We ran r2SCAN+rVV10 on Y₄Ni₄Ga in C2/m and found that its mean density of states in a window of roughly ±0.2 eV centred on EF is 0.747 states/eV per atom.

When Ti3VTe6 in R-3 is calculated with PBEsol, the volume is 23.4 Å^3/atom.

We ran HSE06+D3 on Sb2Ga2SSe5 in Cm (-0.75% uniaxial strain along [001]) and found that its volume is 24.4 Å^3/atom.

When vanadium(II) selenide (VSe) in Cmcm (+1.5% uniaxial strain along [010]) is calculated with HSE06, the computed band gap is 2.26 eV.

We ran PBEsol on ordered InP₀.₈₇₅Sb₀.₁₂₅ in P4̄m2 (remark: doubtful: the gap is so narrow that the bands may be inverted) and found that its effective mass of electrons is 0.03 mₑ.

We ran r2SCAN+rVV10 on a two-dimensional crystal of ordered ZrSe₀.₇₅Te₁.₂₅ and found that its E_vac − E_CBM is 4.94 eV.

When Cr2P in Fm-3m is calculated with OFR2, the volume is 13.3 Å^3/atom. In the lab, Cr2P (Imm2) shows a volume of 12.10 Å³/atom (diffraction).

We ran rev-vdW-DF2 on AsSb in P6₃/mmc and found that its mean density of states in a window of roughly ±0.2 eV centred on EF is 0.462 states/eV per atom, its ⟨vF⟩ is 9.135 10⁵ m/s and its relative total energy (C2/m phase taken as zero) is 115.5 meV/atom.

We ran HSE06+D3(BJ) on C6H4N2Se in P21/c (at 6 GPa) and found that its volume is 9.4 Å^3/atom. Experiment gives C6H4N2Se (P21/c) at ambient pressure a volume of 12.63 Å³/atom (291 K, diffraction).

We ran r²SCAN on BaLaTi₂O₆ in P4/mmm (at 5 GPa) and found that its volume is 12.2 Å^3/atom.

We ran HSE06 on In2AsPS6 in Pmmm and found that its volume is 26.8 Å^3/atom.

When Sc₃In₃WO₁₂ in R3 is calculated with CHGNet 0.3.0+D3(BJ) (machine-learned potential), the C44 is 61.92 GPa, the Voigt-Reuss-Hill Poisson ratio ν_VRH is 0.344, the polycrystalline longitudinal elastic wave velocity vl is 5.857 km/s, the transverse acoustic velocity vT in polycrystalline form is 2.859 km/s and the elastic Debye temperature θD is 417.5 K.

When Ta2Mo8AlNi in P-1 is calculated with r2SCAN+rVV10, the mean density of states in a window of roughly ±0.4 eV centred on EF is 0.838 states/eV per atom.

When TiCo2IrSi5 in P3m1 (+1% biaxial strain in the (0001) plane) is calculated with HSE03, the computed band gap is 0.00 eV.

When GeSiCSn in I2₁2₁2₁ (-1% uniaxial strain along [010]) is calculated with r²SCAN, the effective mass of electrons is 0.33 mₑ.

When Cu₆BiSn in P6̄m2 is calculated with SevenNet-l3i5 (machine-learned potential) (remark: without LO-TO splitting), the ω_max(Γ) is 210 cm^-1.

When TiWAl₆ in C2/m (-0.5% uniaxial strain along [100]) is calculated with LAK, the mean density of states in a window of roughly ±0.2 eV centred on EF is 0.176 states/eV per atom.

When NiO in Fm-3m (+0.8% biaxial strain in the (001) plane) is calculated with PBEsol (remark: not the ground state; doubtful; without LO-TO splitting), the ω_max(Γ) is 359 cm^-1. Experimentally, NiO (Fm-3m) has a highest zone-centre phonon of 399 cm⁻¹ (at room temperature, by infrared reflectivity, on a single crystal).

When TiNb₂MoS₈ in Imm2 (at 1 GPa) is calculated with r2SCAN+D3(BJ), the unit-cell parameter a is 3.266 Å, the cell parameter along the b axis is 23.87 Å, the c-axis length is 5.715 Å, the volumetric mass density is 4.370 g/cm³, the average nearest-neighbor distance is 2.431 Å and the shortest center-to-vertex distance in the Nb coordination polyhedron is 2.454 Å.

When Pt₂PdFe₉ in P4/mmm (-1% uniaxial strain along [001]) is calculated with TM, the net magnetic moment μ is 2.11 μB per atom.

We ran r²SCAN on HfV3Mg2C2 in P3m1 and found that its volume is 14.5 Å^3/atom.

We ran r²SCAN on LaLi₃Al₂ in P6/mmm (+0.5% uniaxial strain along [11-20]) (remark: doubtful: the cells may differ in a second way, such as a distortion that only some of them made, so their differences needn't come from the stated change) and found that its mean density of states in a window of roughly ±0.2 eV centred on EF is 0.626 states/eV per atom.

When ScAgGa in P6̄m2 is calculated with PBEsol, the ΔHf is -0.50 eV per atom.

We ran PET-OMat-S (machine-learned potential) on Sc3As2Se in P63/mmc (-3% uniaxial strain along [0001]) and found that its volume is 20.5 Å^3/atom.